{"formula": "In7GaTe4Se4", "sg": "#6", "case": "under uniaxial strain of -1% in the [100] direction", "xc": "PBE0@PBE", "remark": "doubtful: a single step from semilocal orbitals may not be sound here", "calculated bandgap energy [eV]": 1.4}
{"formula": "Sn5C4Ge", "sg": "R3m", "case": "+1.5% biaxial strain in the (0001) plane", "xc": "rev-vdW-DF2", "calculated bandgap energy [eV]": 0.0}
{"formula": "Ga4As3Sb", "sg": "#160", "xc": "HSE06", "calculated bandgap energy [eV]": 0.4, "experimental value": "GaAs0.75Sb0.25 (alloy, F-43m): band gap = 1.08 eV (film, 300 K, photoemission)"}
{"formula": "Ag2PbGeSe4", "sg": "I-4", "xc": "HSE06@PBE", "calculated bandgap energy [eV]": 1.1}
{"formula": "HfSeTe", "sg": "#187", "xc": "rev-vdW-DF2", "calculated bandgap energy [eV]": 0.0}
{"formula": "InGa2AlO6", "sg": "#146", "xc": "PBE+D3", "calculated bandgap energy [eV]": 2.3}
{"formula": "AlNbRu6", "sg": "P4/mmm", "case": "+2.4% biaxial strain in the (001) plane", "xc": "LAK", "calculated bandgap energy [eV]": 0.0}
{"formula": "In4AlGaSe3S3", "sg": "#8", "case": "under biaxial strain of -1% in the (001) plane", "xc": "PBE+D3(BJ)", "calculated bandgap energy [eV]": 1.4}
{"formula": "Ga2AlN3", "sg": "#164", "case": "lattice parameters set to Sc2AlN3 values", "xc": "LAK", "calculated bandgap energy [eV]": 1.4, "experimental value": "Ga2AlN3 (alloy, P63mc): band gap = 4.09 eV (film, photoluminescence peak)"}
{"formula": "In2GaAlO6", "sg": "#8", "xc": "PBE0@PBE", "calculated bandgap energy [eV]": 3.7}
{"formula": "BiSbS2I2", "sg": "#31", "case": "+1.5% [100] uniaxial strain, lateral dimensions fixed", "xc": "LDA", "calculated bandgap energy [eV]": 1.4}
{"formula": "W3MoSe4Te4", "sg": "#25", "case": "under biaxial strain of +3% in the (010) plane", "xc": "LDA", "calculated bandgap energy [eV]": 0.5}